DFT results

rhombohedral Al<sub>2</sub>NP in R3m, at 2.5 GPa / HSE06 / average volume per atom: 14.6 Å³ per atom
ZnGeAs2 in Pna21 / r²SCAN+rVV10 / average volume per atom: 22.3 Å³ per atom; vs experiment: ZnGeAs2 (I-42d): volume = 22.40 Å³/atom (diffraction)
Fr4Au4Se3S in Imm2, at 1.5 GPa / r2SCAN / average volume per atom: 34.9 Å³ per atom
L12 Ir<sub>3</sub>Nb, +3% uniaxial strain along [111] / OFR2 / average volume per atom: 15.0 Å³ per atom; vs experiment: unstrained Ir3Nb (Pm-3m): volume = 14.75 Å³/atom (diffraction)
ordered Zn0.2Hg0.8S0.2Se0.2Te0.6 in Cm / optPBE-vdW / average volume per atom: 32.2 Å³ per atom
orthorhombic Ga<sub>2</sub>In<sub>2</sub>NSb<sub>3</sub> in Pmm2 / PET-OMat-S (machine-learned potential) / average volume per atom: 27.2 Å³ per atom
rhombohedral AgNiTe<sub>2</sub> in R-3m / PBEsol / average volume per atom: 20.7 Å³ per atom
hexagonal CuSn in P6/mmm / TPSS / average volume per atom: 19.1 Å³ per atom; vs experiment: CuSn (P63/mmc): volume = 19.33 Å³/atom (diffraction)